Computed values

At the GGA-PBEsol level, the (0001) surface plane of low quartz (silica) (5.5 Å thick) shows a calculated VBM–CBM gap of 3.5 eV. Experiment gives bulk SiO2 (quartz, P3121) a band gap of 9.0 eV (approximate). At the HSE06@PBE level, AsB₆N₃P₂ (space group P31m, #157) (remark: doubtful: the step to a band edge, which was taken from another method's bands, may not hold here) shows a calculated VBM–CBM gap of 0.4 eV. At the PBE+D3 level, CsCl-type LiAg (space group Pm-3m) shows a calculated VBM–CBM gap of 0.0 eV. At the GGA-PBE level, a (001) surface slab of nickel hydride (around 7 angstroms thick, outermost nickel swapped out for lithium) shows a calculated VBM–CBM gap of 0.0 eV. According to r²SCAN, a wurtzite aluminum phosphide(10-10) slab (16.7 Å thick) has a calculated VBM–CBM gap of 2.1 eV. In the lab, bulk AlP (zincblende, F-43m) shows a band gap of 2.52 eV (300 K, indirect). At the HSE06@PBE level, Mg₃S₄Zn (space group Cm, #8) shows a calculated VBM–CBM gap of 4.0 eV. According to HSE, GaN₂Sc (space group P3m1, #156) has a calculated VBM–CBM gap of 3.4 eV. According to GGA-PBE, an Al₂GaSiSr(11-20) slab (space group P-3m1, #164) (8.4 Å thick) has a calculated VBM–CBM gap of 0.0 eV. At the WC level, YGaIn4N6 (space group P-3m1) shows a calculated VBM–CBM gap of 0.6 eV. According to GFN1-xTB (tight binding), molybdenum sulfide selenide (space group Pm, #6) (remark: doubtful: it relaxed to a cell whose proportions differ from the given one's by over 8%) has a calculated VBM–CBM gap of 1.1 eV. Experiment gives MoSeS (P3m1) an optical gap of 1.68 eV (film, 1 layer, photoluminescence). According to HSE, the (11-20) surface of Hg2SeTe (space group P3m1) (6.7 Å film) has a calculated VBM–CBM gap of 1.7 eV. According to PBE+D3(BJ), a sheet of beta-PbO (space group Pbcm) (2 layers) has a calculated VBM–CBM gap of 2.4 eV. In the lab, bulk PbO (Pbcm) shows a band gap of 2.7 eV (at an unstated temperature). At the HSE06@PBE level, a two-dimensional crystal of niobium pentoxide (space group P2₁/m, #11) (2 monolayers) shows a calculated VBM–CBM gap of 4.8 eV. Experiment gives Nb2O5 (phase not stated) a band gap of 3.4 eV (n-type). According to HSE, the (110) surface of LiH (space group Fm-3m) (18.3 Å film) has a calculated VBM–CBM gap of 3.9 eV. At the optB88-vdW level, a two-dimensional crystal of Bi₂Br₃Cl₃ shows a calculated VBM–CBM gap of 3.1 eV. At the GGA-PBEsol level, a GeTeZr(100) slab (space group P4/nmm, #129) (3.9 Å thick) shows a calculated VBM–CBM gap of 0.0 eV. As measured, bulk GeTeZr (tetragonal ZrSiS-type (PbFCl-type), P4/nmm) has a band gap of 0 eV (metallic, no gap). According to GGA-PBE, an AgAl₄Co(11-20) slab (space group R-3m, #166) (6.2 Å thick) has a calculated VBM–CBM gap of 0.0 eV. At the vdW-DF level, a two-dimensional crystal of Sc₄SeTe₅ (space group Cm, #8) (2 monolayers) shows a calculated VBM–CBM gap of 0.5 eV. According to PBE+D3(BJ), HfSTe (space group P6₃mc, #186) has a calculated VBM–CBM gap of 0.0 eV. At the HSE06@PBE level, a two-dimensional crystal of GaInSe₂ (space group R3m, #160) (4 monolayers) shows a calculated VBM–CBM gap of 1.1 eV. At the GGA-PBE level, the (110) surface of YSc3InN5 (space group I4mm) (6.9 Å film) shows a calculated VBM–CBM gap of 0.9 eV. According to DFT-LDA, a two-dimensional crystal of MoS₆VW (space group Cm, #8) (2 monolayers) has a calculated VBM–CBM gap of 0.0 eV. At the AM05 level, the (110) surface of HfTi2N3 (space group I4/mmm) (4.3 Å film) shows a calculated VBM–CBM gap of 0.0 eV. At the r²SCAN level, a (100) surface slab of Co₅Fe₂ (approx. thickness: 8 Å, orientation: {310} (parent cubic basis), substitution: Ru for outermost Fe) shows a calculated VBM–CBM gap of 0.0 eV. According to r2SCAN+rVV10, alpha-alumina (space group R-3c, #167) has a calculated VBM–CBM gap of 7.1 eV. In the lab, Al2O3 (R-3c) shows a band gap of 8.7 eV (hR10, ceramic, >99% purity). According to HSE06@PBE, a WZ indium phosphide(10-10) slab (7.3 Å thick) has a calculated VBM–CBM gap of 1.7 eV. Measurements on InP (P63mc) find a band gap of 1.42 eV (nanostructure, 300 K, photoluminescence). At the DFT-LDA level, a hcp lead(0001) slab (5.8 Å thick) shows a calculated VBM–CBM gap of 0.0 eV. When bulk Pb (phase not stated) is measured, the band gap is 0 eV (a metal, no gap). At the r2SCAN+rVV10 level, an AlAsInP(11-20) slab (space group R3m, #160) (16.3 Å thick) shows a calculated VBM–CBM gap of 1.2 eV. According to GGA-PBE, a GeO₄Si(001) slab (space group C2, #5) (6.3 Å thick) has a calculated VBM–CBM gap of 2.9 eV. At the revPBE level, an AlN₃Zr₂(001) slab (space group I4/mmm, #139) (13.3 Å thick) shows a calculated VBM–CBM gap of 0.0 eV. At the GGA-PBE level, a B20 rhenium monosilicide(001) slab (4.8 Å thick) shows a calculated VBM–CBM gap of 0.0 eV. In the lab, bulk ReSi (FeSi type, P213) shows a band gap of 0 eV (a metal, no gap). According to r2SCAN+rVV10, the (001) surface of CrTe (space group Fm-3m) (17.2 Å film) has a calculated VBM–CBM gap of 0.0 eV. As measured, bulk CrTe (B8_1 (NiAs type), P63/mmc) has a band gap of 0 eV (metallic, no gap).